Computed values

compound  symmetry  system  functional  remark  result  measured
monoclinic Pd3AuZn  #15  (001) face, thickness t = 6.8 Å  DFT-PBEsol  -  work function 5.25 eV  -
rhombohedral BaZn2Al  #160  -  MACE-MPA-0 (machine-learned potential)  -  volume 25.9 Å³/atom  -
orthorhombic LaCo2AsN  #63  (100) face, thickness t = 3.7 Å  HSEsol  -  largest spin moment on one atom 1.984 μB  -
orthorhombic Ba3SrAu6  #38  -  PET-OMAD-S (machine-learned potential)  -  volume 28.7 Å³/atom  -
rhombohedral Na2MnTeO6  #146  substitutional iron on the manganese site, substituted fraction x = 1/4  hybrid DFT (HSE06)  doubtful: the run may have ended in a false, metastable or unconverged electronic or spin state  calculated widest gap near the Fermi level 3.141 eV; calculated gap between filled and empty levels 3.141 eV; net spin moment of the cell 11 μB; largest spin moment on one atom 2.773 μB  -
monoclinic Zr4IrRh2Co  #6  -  hybrid DFT (HSE06)  -  calculated band gap 0.00 eV  -
orthorhombic BeCu2SiSe4  #38  -  PET-OMAD-S (machine-learned potential)  -  volume 19.4 Å³/atom  -
triclinic TaNb3As2P2  #1  substitutional molybdenum on the niobium site (next to 2 As and 4 P), substituted fraction x = 1/9  DFT (r2SCAN)  -  lattice constant a 3.377 Å; lattice constant b 6.233 Å; lattice constant c 6.808 Å; mean distance from the doped site to its 6 nearest neighbours 2.546 Å; change in volume per atom -0.873 %  -
tetragonal RhNi4Al5  #123  (110) face, thickness t = 4.1 Å  DFT (r2SCAN)  -  work function 4.82 eV  -
monoclinic ZrPtSSe3  #8  -  r2SCAN+rVV10  -  hole mass (harmonic mean over directions) 0.479 m_e  -
orthorhombic CsRbTlBi  #44  (010) face, thickness t = 15.7 Å  GAM  -  work function 2.33 eV  -
monoclinic Ta6W5Al  #12  neutral tantalum monovacancy (next to 1 Al, 6 Ta and 7 W), 24-atom cell, chemical potentials of the pure elements  DFT (r2SCAN)  -  defect formation energy 4.87 eV  -
CsHgBiF6  P312  (11-20) surface, 12.5 Å film  DFT-PBEsol  -  surface energy 0.17 J/m2  -
tetragonal HfNi2Si2  #139  substitutional germanium on the nickel site, substituted fraction x = 1/10  r2SCAN+rVV10  -  density of states within about 0.4 eV of the Fermi level 0.380 states/eV per atom  -
Ba3P2O2Se6  P-3m1  -  B3LYP  -  calculated band gap 2.50 eV  -
VCr3  P4/mmm  -  HISS  -  density of states within about 0.4 eV of the Fermi level 0.422 states/eV per atom  -
AgCuIn2Se4  I-42m  (100) surface, 14.8 Å film  HLE16  -  electron affinity 6.47 eV  -
tetragonal HfCo4Ga3  #123  substitutional scandium on the hafnium site, substituted fraction x = 1/4  optPBE-vdW  -  density of states within about 0.4 eV of the Fermi level 0.635 states/eV per atom  -
lithium niobite (LiNbO2)  -  substitutional tin on the niobium site, substituted fraction x = 1/8  hybrid DFT (HSE06)  doubtful: the step to a band edge, which was taken from another method's bands, may not hold here  calculated gap between filled and empty levels 0.000 eV  -
orthorhombic MgVO3  #63  substitutional aluminum on the magnesium site, substituted fraction x = 1/6  HISS  -  calculated gap between filled and empty levels 2.916 eV; net spin moment of the cell 7 μB; largest spin moment on one atom 1.538 μB  -
orthorhombic Ag3AsS4  #31  (100) face, thickness t = 15.5 Å  hybrid DFT (HSE06)  -  electron affinity 4.22 eV  -
CaF2  Fm-3m  -  DD-r2SCANH  -  calculated band gap 12.41 eV  band gap 12.0 eV (298 K)
orthorhombic Pt3Si  -  -  HSE03  -  density of states within about 0.4 eV of the Fermi level 0.233 states/eV per atom  -
rhombohedral HfS2  #166  freestanding sheet, 4 ML  HSE06+D3  -  mean distance to the nearest neighbour 2.533 Å; height between the outermost atoms 21.30 Å; mean spacing of the layers 6.145 Å  -
Sn2SiGe2  Cm  P substituting for Ge (next to 1 Ge, 1 Si and 2 Sn), 6.25% P  hybrid DFT (HSE06)  -  density of states within about 0.4 eV of the Fermi level 0.148 states/eV per atom  -
tetragonal Ga2Te3  #109  substitutional titanium on the gallium site, substituted fraction x = 1/12  AM05  -  net spin moment of the cell 1 μB; largest spin moment on one atom 0.832 μB  -
cation-ordered rock-salt Li3NbO4  -  substitutional molybdenum on the niobium site, substituted fraction x = 1/4  DFT (r2SCAN)  -  net spin moment of the cell 1 μB  -
trigonal HfNb2Ir9  #164  -  DFT-PBEsol  -  density of states within about 0.4 eV of the Fermi level 0.487 states/eV per atom; shear modulus (Hill average) 205.8 GPa; Young's modulus (Hill average) 512.1 GPa; highest zone-centre vibration of the computed cell 223.8 cm⁻¹; energy of mixing from NbIr3 and HfIr3 in the Pm-3m structure -13.90 meV/atom; Poisson's ratio (Hill average) 0.244  -
beta-MgMoO4  #12  substitutional zinc on the magnesium site (site 2 of 2), substituted fraction x = 1/4  hybrid DFT (HSE06)  -  calculated widest gap near the Fermi level 5.058 eV; calculated gap between filled and empty levels 5.058 eV  MgMoO4 (C2/m): optical gap 4.97 eV (the energy at which the edge's Urbach tails converge, from 100 to 500 K, by optical absorption, on a single crystal)
orthorhombic ScAgSnS4  #74  substitutional chlorine on the sulfur site (next to 1 Ag, 1 Sc and 2 Sn), substituted fraction x = 1/16  DFT (r2SCAN)  -  substitution energy -0.54 eV  -
orthorhombic CsCdZn3As3  #25  neutral interstitial zinc, 32-atom cell, chemical potentials of the pure elements  DFT (r2SCAN)  -  defect formation energy 2.09 eV  -
Cr3GaC2  P63/mmc  Mo substituting for Cr (6-fold site), 1 in 24  DFT-PBEsol  -  substitution energy 0.20 eV  -